{"compound": "wolframite nickel tungstate", "system": "transition: Néel", "method": "HSE06 fit to orders", "mean-field Néel temperature T_N from HSE06 energy mapping [K]": 43, "paramagnetic Curie temperature θp by energy-mapping analysis with HSE06 [K]": -18, "HSE06 spin-wave bandwidth from exchange constants fitted to magnetic orderings [meV]": 16, "spin-wave velocity (HSE06, total-energy mapping) [km/s]": 6.1, "experiment": "Curie-Weiss temperature -91 K (along c, by magnetic susceptibility, on a single crystal)"}
{"compound": "4H-strontium manganite", "system": "transition: Néel", "method": "HSE06 fit to orders", "mean-field Néel temperature T_N from HSE06 energy mapping [K]": 278, "paramagnetic Curie temperature θp by energy-mapping analysis with HSE06 [K]": -317, "HSE06 spin-wave bandwidth from exchange constants fitted to magnetic orderings [meV]": 47, "spin-wave velocity (HSE06, total-energy mapping) [km/s]": 13.7}
{"compound": "manganese iridium oxide (MnIrO4)", "space_group": "I41md", "system": "transition: Néel", "method": "HSE06 fit to orders", "mean-field Néel temperature T_N from HSE06 energy mapping [K]": 281, "paramagnetic Curie temperature θp by energy-mapping analysis with HSE06 [K]": -302, "HSE06 spin-wave bandwidth from exchange constants fitted to magnetic orderings [meV]": 129, "spin-wave velocity (HSE06, total-energy mapping) [km/s]": 18.4}
{"compound": "α-sodium ferrite", "space_group": "R-3m", "system": "transition: Néel", "method": "HSE06 fit to orders", "mean-field Néel temperature T_N from HSE06 energy mapping [K]": 135, "paramagnetic Curie temperature θp by energy-mapping analysis with HSE06 [K]": 131, "HSE06 spin-wave bandwidth from exchange constants fitted to magnetic orderings [meV]": 22, "spin-wave velocity (HSE06, total-energy mapping) [km/s]": 0.4}
{"compound": "Mn5O8", "space_group": "C2/m", "system": "transition: Néel", "method": "HSE06 fit to orders", "mean-field Néel temperature T_N from HSE06 energy mapping [K]": 119, "paramagnetic Curie temperature θp by energy-mapping analysis with HSE06 [K]": 7, "HSE06 spin-wave bandwidth from exchange constants fitted to magnetic orderings [meV]": 33, "spin-wave velocity (HSE06, total-energy mapping) [km/s]": 4.0}
{"compound": "CuMnO2", "space_group": "C2/m", "system": "transition: Néel", "method": "HSE06 fit to orders", "mean-field Néel temperature T_N from HSE06 energy mapping [K]": 149, "paramagnetic Curie temperature θp by energy-mapping analysis with HSE06 [K]": -164, "HSE06 spin-wave bandwidth from exchange constants fitted to magnetic orderings [meV]": 19, "spin-wave velocity (HSE06, total-energy mapping) [km/s]": 8.2}
{"compound": "pyrophanite (manganese titanate)", "space_group": "R-3", "system": "transition: Néel", "method": "HSE06 fit to orders", "mean-field Néel temperature T_N from HSE06 energy mapping [K]": 132, "paramagnetic Curie temperature θp by energy-mapping analysis with HSE06 [K]": -166, "HSE06 spin-wave bandwidth from exchange constants fitted to magnetic orderings [meV]": 13, "spin-wave velocity (HSE06, total-energy mapping) [km/s]": 4.3, "experiment": "Curie-Weiss temperature -219 K (I, magnetic susceptibility), highest magnon energy 10.7 meV (at 2 K, by inelastic neutron scattering)"}
{"compound": "CoCa2TeO6", "space_group": "P21/c", "system": "transition: Néel", "method": "HSE06 fit to orders", "mean-field Néel temperature T_N from HSE06 energy mapping [K]": 17, "paramagnetic Curie temperature θp by energy-mapping analysis with HSE06 [K]": -33, "HSE06 spin-wave bandwidth from exchange constants fitted to magnetic orderings [meV]": 5, "spin-wave velocity (HSE06, total-energy mapping) [km/s]": 2.7}
{"compound": "Cu5V2O10", "space_group": "P-1", "system": "transition: Néel", "method": "HSE06 fit to orders", "mean-field Néel temperature T_N from HSE06 energy mapping [K]": 71, "paramagnetic Curie temperature θp by energy-mapping analysis with HSE06 [K]": -24, "HSE06 spin-wave bandwidth from exchange constants fitted to magnetic orderings [meV]": 54}
{"compound": "cesium yttrium manganese selenide (CsYMnSe3)", "space_group": "Cmcm", "system": "transition: Néel", "method": "HSE06 fit to orders", "mean-field Néel temperature T_N from HSE06 energy mapping [K]": 146, "paramagnetic Curie temperature θp by energy-mapping analysis with HSE06 [K]": -195, "HSE06 spin-wave bandwidth from exchange constants fitted to magnetic orderings [meV]": 18, "spin-wave velocity (HSE06, total-energy mapping) [km/s]": 11.2}
{"compound": "MnWP2O8", "space_group": "P21/m", "system": "transition: Néel", "method": "HSE06 fit to orders", "mean-field Néel temperature T_N from HSE06 energy mapping [K]": 76, "paramagnetic Curie temperature θp by energy-mapping analysis with HSE06 [K]": -64, "HSE06 spin-wave bandwidth from exchange constants fitted to magnetic orderings [meV]": 22, "spin-wave velocity (HSE06, total-energy mapping) [km/s]": 2.5}